Au5Cu4, (001) thin film, around 7 angstroms thick, outermost gold swapped out for zinc by DFT-LDA (remark: doubtful) → density of states within about 0.2 eV of the Fermi level 0.389 states/eV per atom
ZrPd2Sb (P63/mmc), (10-10) surface, 7.7 Å film by BEEF-vdW (remark: doubtful: it includes the strain energy of another functional's geometry) → surface energy 1.36 J/m²
Pt3Pd2Cu(10-10) surface (P-3m1), 7.1 Å thick by DFT-LDA (remark: doubtful: it includes the strain energy of another functional's geometry) → surface energy 2.48 J/m²
Ta8Co (I4/mmm) by DFT (PBEsol) → density of states within about 0.4 eV of the Fermi level 0.969 states/eV per atom
Nb2W2S3Se5 (Pm), point defect V_W× (next to 2 S and 4 Se), 24 atoms/cell by optB86b-vdW → density of states within about 0.4 eV of the Fermi level 0.358 states/eV per atom
Cu2ZnSiSTe3 (Cm), Hg substituting for Zn, 1 in 4 by r2SCAN meta-GGA → substitution energy 0.84 eV
TiNi2Te3 (P21/m) by rVV10 → density of states within about 0.4 eV of the Fermi level 0.850 states/eV per atom
RbIO3 (Pmn21), (100) surface, 12.6 Å film by HISS+SOC → calculated band gap 5.13 eV [experiment: bulk RbIO3 (R3m): optical gap 4.0 eV (at an unstated temperature)]